Simulation summary

Compound & Space group & System & experiment & Functional & Remark & Result \\
\hline
WTiC & Pna21 & -0.75% biaxial strain in the (001) plane & - & DFT-PBE & - & cell volume per atom 12.5 Å³/atom \\
barium titanium lead oxide (Ba2TiPbO6) & Amm2 & - & - & DFT-PBEsol & - & cell parameter a 8.143 Å; lattice parameter b 5.939 Å; cell length c 6.005 Å; D_calc 7.155 g/cm³; average nearest-neighbor distance 2.128 Å; shortest Pb–X distance (X in the first shell) 2.104 Å \\
Re2Mo2SSe7 & P3m1 & under an applied pressure of 2 GPa & - & r2SCAN+D3(BJ) & - & cell parameter a 3.258 Å; cell length c 25.00 Å; D_calc 8.304 g/cm³; average nearest-neighbor distance 2.493 Å; shortest Re–X distance (X in the first shell) 2.494 Å; largest Re–ligand distance in the first coordination shell 2.522 Å \\
K3Li3PAs & R3m & +1.6% biaxial strain in the (0001) plane, other dimensions held & - & DFT-PBE & - & calculated direct gap Eg,dir 1.182 eV \\
ordered CsCl0.5Br0.5 & C2/m & +1.6% biaxial strain parallel to (001) & - & DFT-PBE & doubtful & directionally averaged hole effective mass (harmonic mean) 2.598 m0 \\
ordered Hf0.5Zr0.5O2 & R-3m & - & - & LDA (VWN) & - & directionally averaged hole effective mass (harmonic mean) 0.704 m0 \\
beta-tridymite SiO2 & P63/mmc & - & SiO2 (phase not stated): band gap 8.95 eV & LAK & - & calculated bandgap energy 5.54 eV \\
ordered Zr0.5Ti0.5S2 & I-4m2 & - & - & DFT (LDA) & - & D_calc 3.632 g/cm³; average nearest-neighbor distance 2.408 Å; cell parameter a 4.895 Å; cell length c 10.20 Å; mean bond length between the S site and its 3 nearest neighbours 2.446 Å \\
H2MnFeO4 & Pmc21 & -1.5% uniaxial strain along [010] & - & DFT-r2SCAN & - & cell volume per atom 8.4 Å³/atom \\
copper gallium oxide & Cmmm & - & - & SevenNet-l3i5 (machine-learned potential) & - & wavenumber of the lowest-lying optical phonon at the Brillouin zone centre (negative if imaginary) -78.61 1/cm \\
ordered SnS1.25Se0.75 & R3m & ε_[1-100] = -0.75%, uniaxial & - & DFT (LDA) & - & cell volume per atom 23.5 Å³/atom \\
MoSi2C3 & P3m1 & - & - & DFT-r2SCAN & - & D(E) averaged from about 0.4 eV below to about 0.4 eV above EF 0.320 states/eV per atom \\
indium copper oxide (InCu3O2) & P2 & +2.4% biaxial strain parallel to (001) & - & DFT-PBE & - & cell volume per atom 16.3 Å³/atom \\
tin molybdenum selenide (SnMoSe4) & P3m1 & - & - & rev-vdW-DF2 & - & formation enthalpy -0.28 eV per atom \\
lead hafnium titanium oxide (Pb2HfTiO6) & P4mm & - & - & SevenNet-0 (machine-learned potential) & - & cell volume per atom 13.9 Å³/atom \\
B-niobium(V) oxide & C2/c & - & Nb2O5 (orthorhombic T-phase, Pbam): band gap 3.42 eV (powder, UV-vis spectroscopy) & DFT-PBE & - & calculated direct gap Eg,dir 2.793 eV \\
manganese bromide & C2/m & under an applied pressure of 1 GPa & - & rev-vdW-DF2 & - & net magnetic moment μ 0.00 Bohr magnetons per atom \\
PbSnSeTe & P4/mmm & - & - & PET-OMAD-S (machine-learned potential) & without LO-TO splitting & highest-frequency Γ mode without LO–TO splitting 96 1/cm \\
antiperovskite GaFe3C & - & spin-polarized, FM & - & WC & doubtful: it includes the strain energy of another functional's geometry & formation enthalpy -0.10 eV per atom \\
LiAg3H4F8 & R-3m & at 3 GPa & - & DFT-PBEsol & doubtful & cell length c 13.65 Å \\
InBiSTe2 & - & ultrathin sheet & - & DFT (LDA) & doubtful & E_vac − E_VBM 5.08 eV \\
potassium manganese niobium oxide (K2Mn2Nb4O13) & C2/m & - & - & PBE+U & - & cell volume per atom 15.1 Å³/atom \\
Rb6FeGe2O8 & P-1 & - & - & PBE+U & - & cell parameter a 6.715 Å; lattice parameter b 7.191 Å; cell length c 8.088 Å \\
gray tin (tin) & - & - & Debye temperature 210 K (gray, calorimetric, low-temperature limit); Sn (I41/amd): longitudinal speed of sound 3.32 km/s (polycrystal, 295 K), transverse speed of sound 1.67 km/s (polycrystal, 295 K); Sn (beta (white tin), I41/amd): Poisson's ratio 0.33; Sn (phase not stated): Knoop hardness 7.1 kgf/mm² (polycrystal, 100 g load) & DFT-r2SCAN & - & VRH Poisson's ratio 0.256; empirical-model Hv 3.792 GPa; vL (polycrystal) 3.705 km s⁻¹; polycrystalline transverse sound velocity 2.122 km s⁻¹; Debye temperature derived from elastic moduli 213.9 K \\
sodium ferrite & C2/m & biaxially strained by +2.4% in the (100) plane, cell otherwise fixed & unstrained NaFeO2 (β, Pna21): ordered moment 4.2 μB (for Fe, 290 K) & AM05 & - & maximum spin magnetic moment on a single atom 3.824 μB \\
chromium zinc telluride (CrZn2Te3) & Imm2 & - & - & DFT-PBE & - & cell parameter a 4.330 Å; lattice parameter b 13.21 Å; cell length c 6.269 Å; D_calc 5.239 g/cm³; average nearest-neighbor distance 2.678 Å; shortest Te–X distance (X in the first shell) 2.674 Å \\
Al6PAs5 & Pm & -1.5% biaxial strain parallel to (001) & - & DFT-r2SCAN & - & electron effective mass m* 0.31 m0 \\
Mo4S6SeTe & Pm & +0.75% [010]/[001] shear strain & - & GFN1-xTB (tight binding) & doubtful: it relaxed to a cell whose proportions differ from the given one's by over 8% & electron effective mass m* 0.85 m0 \\
ordered Mg0.5Zn0.5O & Cm & under an applied pressure of 2 GPa & - & DFT-r2SCAN & - & cell volume per atom 11.7 Å³/atom \\
Ga3Al3P2As4 & Cm & - & - & GFN1-xTB (tight binding) & - & K0 64 GPa \\
NiFeAsBr & P3m1 & - & - & DFT-PBEsol & - & net magnetic moment μ 0.51 Bohr magnetons per atom \\
YGe2SbS5 & - & ultrathin sheet & - & HSE06@PBE & doubtful & E_vac − E_VBM 5.85 eV \\